Computed values

[r2SCAN+D3(BJ)] NaNCO (No. 63): formation energy = -0.28 eV/atom
[DFT (LDA)] BeSiAs2 (No. 122), lattice fixed to that of BeSiP2: computed band gap = 0.50 eV
[hybrid DFT (HSE06)] HgSn2ZnS4 (mercury tin zinc sulfide) (No. 12): volume = 23.0 Å³/atom
[DFT (LDA)] CdZrSeO6 (No. 149), lattice fixed to that of CdTiSeO6: computed smallest direct gap = 1.631 eV
[vdW-DF-cx] RbK4AuSb2 (rubidium potassium gold antimonide) (No. 166): volume = 36.9 Å³/atom
[hybrid DFT (HSE06)] Hf-Sc-Zn-Ga compound HfScZnGa (No. 119), lattice fixed to that of HfTiZnGa: density of states within about 0.2 eV of the Fermi level = 0.474 states/eV per atom, mean Fermi velocity = 4.409 10⁵ m/s
[DFT (r2SCAN)] Au2SiSb (R3m): formation energy = 0.15 eV/atom
[DFT (PBEsol)] Sc-Ti-Co compound Sc2TiCo3 (No. 10): volume = 13.9 Å³/atom
[DFT (r2SCAN)] Sn2Pb2SSe2Te (No. 25): highest zone-centre vibration of the computed cell = 203.4 cm⁻¹
[DFT (LDA)] perovskite calcium stannate: computed smallest direct gap = 2.688 eV
[DFT (r2SCAN)] zirconium germanate (No. 141), (001) biaxial strain, ε = +0.5%: lattice constant a = 6.746 Å, lattice constant c = 6.255 Å, density = 5.317 g/cm³, mean distance to the nearest neighbour = 1.811 Å, shortest distance from Ge to its first shell of neighbours = 1.745 Å, longest distance from Ge to its first shell of neighbours = 1.745 Å [measured: unstrained ZrGeO4 (I41/amd): a = 6.694, c = 6.265 Å (powder, X-ray diffraction)]
[MACE-MPA-0 (machine-learned potential)] CaPtPb2O6 (calcium platinum lead oxide) (No. 65): shear modulus (Hill average) = 41.84 GPa, Young's modulus (Hill average) = 108.7 GPa, Poisson's ratio (Hill average) = 0.298, longitudinal speed of sound in a polycrystal = 4.184 km/s, transverse speed of sound in a polycrystal = 2.243 km/s, elastic Debye temperature = 303.1 K
[DFT (r2SCAN)] TaNb3AsBi3 (No. 25), [010] axis strained by +2.4%, remaining dimensions unchanged (remark: without LO-TO splitting): highest zone-center phonon = 232 cm-1
[hybrid DFT (HSE06)] Mn2FeSi (manganese iron silicide) (No. 123), lattice fixed to that of Mn2FeZn (remark: doubtful: it relaxed to a cell whose proportions differ from the given one's by over 8%): computed band gap = 0.00 eV
[r2SCAN+rVV10] V2STe3 (P-3m1): density of states within about 0.4 eV of the Fermi level = 0.323 states/eV per atom, spin polarisation near the Fermi level = 35.45 %, largest spin moment on one atom = 1.186 μB
[DFT (PBEsol)] Li2InAlSeS3 (No. 1): electron effective mass = 0.32 m_e